Computed values

zinc oxide in Imm2, N atom occupying an O lattice site, 12.5% N doping, -4.5% biaxial strain in the (110) plane; mBJ (remark: doubtful); total spin moment per cell: 1 μB
Al1 Mn8 Nb1 Zr2 in P3m1; DFT (PBEsol) (remark: doubtful: differences from other cells or methods may come from unequal k-meshes, smearings or other settings); spin polarisation in the vicinity of the Fermi level: 3.03 %; maximum atom-resolved spin moment: 0.852 μB
tungsten disilicide, (001) film, ~12 Å thick, outermost Si replaced by Ge; DFT (PBEsol); DOS near E_F (about ±0.2 eV): 0.581 states/eV per atom
α-scandium(0001) surface, 7.6 Å thick; DFT (PBEsol); work function φ: 3.5 eV; vs experiment: Sc (P63/mmc): work function 3.5 eV
HfPt2S6 in P-31m; DFT (PBEsol); reciprocal of the direction-averaged inverse hole effective mass: 0.685 m_0
Ge1 Si5(11-20) surface in P3m1, hydrogen-terminated film, 3.9 Å thick; optB88-vdW; computed direct gap E_g,dir: 2.204 eV
4H-Ge in P63/mmc, (0001) surface, 6.7 Å film, hydrogen-capped; DFT (LDA); E_vac − E_CBM: 3.2 eV
C1 N5 Zr6(010) surface in Cmmm, 20.6 Å thick; DFT (PBEsol); work function φ: 2.4 eV
As1 In2 P1(11-20) surface in R3m, 4.3 Å thick; PBE+D4; E_vac − E_CBM: 3.5 eV
Si7 Sn9 in Cm, Ga atom occupying a Sn lattice site (site 4 of 7), with 11.1% gallium; DFT (r2SCAN); computed energy gap between occupied and unoccupied states: 0.000 eV
Mo3CrS4Se4 in P3m1, Ta substituting for Mo (next to 6 S), 1 in 9; rVV10; energy of substitution: -0.7 eV
chalcopyrite ZnSnAs2 in I-42d, (110) surface, 4.1 Å film; DFT (PBEsol); E_vac − E_CBM: 4.3 eV